Crystal & Symmetry & experiment & Method & Average volume per atom [A^3/atom] \\
\hline
NpRh3Sn2 & P6/mmm & - & DFT (PBE) & 19.9 \\
Mn2FeGe & P4/mmm & - & DFT (r2SCAN) & 13.1 \\
MnCoPt & Imm2 & - & DFT (r2SCAN) & 13.7 \\
Cs2CrF4 & Immm & - & r2SCAN+U & 19.8 \\
diamond cubic silicon & Fd-3m & volume = 20.02 Å³/atom (diffraction) & DFT (PBE) & 20.5 \\
Ti2V & P63/mmc & - & DFT (PBEsol) & 15.3 \\
NiPtSi & P4/nmm & - & DFT (r2SCAN) & 12.6 \\
TlRhSnBr6 & P3 & - & vdW-DF-cx & 28.9 \\
Tm2PdGe3 & P6/mmm & - & DFT (r2SCAN) & 19.9 \\
Ba3ZrO5 & Cm & - & hybrid DFT (HSE06) & 18.3 \\
CsI (cesium iodide) & P63/mmc & CsI (Pm-3m): volume = 47.62 Å³/atom (diffraction) & DFT (r2SCAN) & 73.7 \\
Sc2Pd & I4/mcm & - & DFT (PBE) & 20.9 \\
Li4Co3O7 & Cm & - & r2SCAN+U & 7.9 \\
Rh3Se4 & C2/m & - & DFT (r2SCAN) & 18.6 \\
YNiIn & P-62m & - & DFT (r2SCAN) & 20.0 \\
ScNpF8 & P422 & - & DFT (r2SCAN) & 11.7 \\
BaFe2O4 & F-43m & BaFe2O4 (Cmc21): volume = 15.47 Å³/atom (diffraction) & r2SCAN+U & 21.1 \\
Fe3(AsO4)2(OH)2 & P-1 & - & r2SCAN+U & 11.1 \\
aurivilliusite (Hg2OI) & - & volume = 25.21 Å³/atom (diffraction) & DFT (PBE) & 28.1 \\
MnHfTiO5 & Cmc21 & - & DFT (PBE) & 12.9 \\
Sr2ScRuO6 & P21/c & - & DFT (r2SCAN) & 12.7 \\
Hf3Ir2Pt7 & P4/mmm & - & DFT (r2SCAN) & 15.9 \\
LiSrVO4 & P63 & - & r2SCAN+rVV10 & 14.1 \\
Bi2O2(TeO3) & Cmc21 & Bi2O2(TeO3) (Aem2): volume = 16.48 Å³/atom (diffraction) & r2SCAN+D3 & 15.9 \\